formula	space group	system	experiment	theory	remark	result
AuInTe4	C2/m, No. 12	-	-	PBEsol	-	lattice parameter along the a axis 12.90 Å; unit-cell edge length b 4.220 Å; lattice constant c 7.281 Å; ρ 8.268 g/cm³; average nearest-neighbor distance ⟨d_NN⟩ 2.819 Å; lattice angle β of the conventional cell 123.6 deg
NaK2AgO2	I4/mmm, No. 139	-	-	r2SCAN	-	hole effective mass m_h* harmonically averaged over directions 2.295 m₀
β-TeO3	-	external pressure of 4 GPa	TeO3 (R-3c) at ambient pressure: optical gap = 3.1 eV (at an unstated temperature, by diffuse reflectance)	HSE06	-	calculated band gap E_g 3.14 eV
ScZrTi2P2	I4mm, No. 107	-	-	r2SCAN	without LO-TO splitting	highest phonon wavenumber at q = 0 (without LO–TO splitting) 364 cm⁻¹
HfLiNi	I4mm	-	-	PET-OMat-S (machine-learned potential)	-	Voigt–Reuss–Hill shear modulus 34.94 GPa; Hill-averaged Young's modulus 91.38 GPa; elastic constant C11 128.3 GPa; elastic constant C12 76.96 GPa; elastic constant C13 53.03 GPa; elastic constant C33 102.8 GPa
CuAu-ordered InGaP2	P-4m2	1 + 1 superlattice	Ga0.5In0.5P (alloy, F-43m): band gap = 1.9 eV (298 K, direct, random alloy (disordered Ga/In))	GLLB-SC	-	calculated band gap E_g 1.76 eV
BeSe	P42/mnm	-	BeSe (sphalerite, F-43m): density = 4.315 g/cm³	r2SCAN	-	ρ 4.045 g/cm³; average nearest-neighbor distance ⟨d_NN⟩ 2.215 Å; lattice parameter along the a axis 6.275 Å; lattice constant c 3.669 Å; Se-site bond length averaged over the 4 nearest neighbours 2.239 Å
LiNbO3-type ZnTiO3	R3c	+1.6% uniaxial strain along [1-100]	-	r2SCAN	-	total energy per atom referenced to zero strain 1.832 meV per atom; axial stress under uniaxial loading (tensile positive) 3.516 GPa
Ga2TeS	R3m, No. 160	external pressure of 1 GPa	-	PET-OMat-S+D3(BJ) (machine-learned potential)	-	volume 24.9 Å³/atom
Zr4GeSi	I422, No. 97	-	-	PET-MAD-S 1.6 (machine-learned potential)	-	elastic constant C44 84.15 GPa; maximum zone-centre phonon frequency ω_max of the modelled cell 301.7 cm⁻¹; Poisson's ratio (Voigt–Reuss–Hill average) 0.241; speed of sound (longitudinal, polycrystalline) 5.617 km s⁻¹; speed of sound (shear waves, polycrystal) 3.283 km s⁻¹; Debye temperature derived from elastic moduli 400.1 K
Li2O	Pnma, No. 62	+0.5% axial strain in the [010] direction	unstrained Li2O (Fm-3m): volume = 8.18 Å³/atom (diffraction)	AM05	-	volume 7.9 Å³/atom
InAl2	R-3m	-	-	LDA	-	ΔE_f 0.25 eV per atom